{"compound": "Co2Al2PbSi", "space_group": "Imma", "method": "MACE-MPA-0 (machine-learned potential)", "remark": "without LO-TO splitting", "ω_max(Γ) [1/cm]": 365}
{"compound": "half-Heusler ZrRuTe", "system": "+2.4% [111] uniaxial strain", "method": "DFT-PBEsol", "remark": "without LO-TO splitting", "ω_max(Γ) [1/cm]": 214}
{"compound": "PdCuZnAl", "space_group": "F-43m", "method": "DFT-HSE06", "remark": "without LO-TO splitting", "ω_max(Γ) [1/cm]": 257}
{"compound": "Co3PdGeSi3", "space_group": "R3", "method": "DFT-r2SCAN", "remark": "without LO-TO splitting", "ω_max(Γ) [1/cm]": 396}
{"compound": "TaNbVN3", "space_group": "P-6", "method": "SevenNet-0 (machine-learned potential)", "remark": "without LO-TO splitting", "ω_max(Γ) [1/cm]": 588}
{"compound": "Al4NP2As", "space_group": "Pm", "method": "GFN1-xTB (tight binding)", "remark": "without LO-TO splitting", "ω_max(Γ) [1/cm]": 459}
{"compound": "CaLaCuGa", "space_group": "F-43m", "method": "DFT-r2SCAN", "remark": "without LO-TO splitting", "ω_max(Γ) [1/cm]": 176}
{"compound": "B3N2Sb", "space_group": "P3m1", "method": "MACE-MPA-0 (machine-learned potential)", "remark": "without LO-TO splitting", "ω_max(Γ) [1/cm]": 931}
{"compound": "orthorhombic LaLuO3", "system": "(001) plane strained biaxially by +2%, remaining dimensions unchanged", "method": "DFT-PBEsol", "remark": "without LO-TO splitting", "ω_max(Γ) [1/cm]": 589}
{"compound": "GeSi5", "space_group": "P3m1", "system": "under an applied pressure of 0.5 GPa", "method": "DFT-PBEsol", "remark": "without LO-TO splitting", "ω_max(Γ) [1/cm]": 501}
{"compound": "rh-In2O3", "system": "(11-20) plane strained biaxially by +1.5%, remaining dimensions unchanged", "experimental value": "unstrained In2O3 (R-3c): highest zone-centre phonon = 590.3 cm⁻¹ (powder, room-temperature Raman scattering)", "method": "DFT-r2SCAN", "remark": "without LO-TO splitting", "ω_max(Γ) [1/cm]": 583}
{"compound": "Ti2MnFeRu4", "space_group": "I4/mmm", "method": "DFT-r2SCAN", "remark": "without LO-TO splitting", "ω_max(Γ) [1/cm]": 294}
{"compound": "InSb", "system": "-2% [110] uniaxial strain", "experimental value": "unstrained InSb (zinc blende, F-43m): highest zone-centre phonon = 180 cm⁻¹ (Raman spectroscopy)", "method": "DFT-r2SCAN", "remark": "without LO-TO splitting", "ω_max(Γ) [1/cm]": 177}
{"compound": "GaBP2", "space_group": "R3m", "system": "+3% biaxial strain in the (0001) plane", "method": "DFT-r2SCAN", "remark": "without LO-TO splitting", "ω_max(Γ) [1/cm]": 727}
{"compound": "CdIn2SiN4", "space_group": "I-42m", "system": "under an applied pressure of 15 GPa", "method": "DFT-r2SCAN", "remark": "without LO-TO splitting", "ω_max(Γ) [1/cm]": 865}
{"compound": "LiFe2IO6", "space_group": "R3", "system": "cell parameters taken from LiNi2IO6", "method": "DFT-PBEsol", "remark": "without LO-TO splitting", "ω_max(Γ) [1/cm]": 602}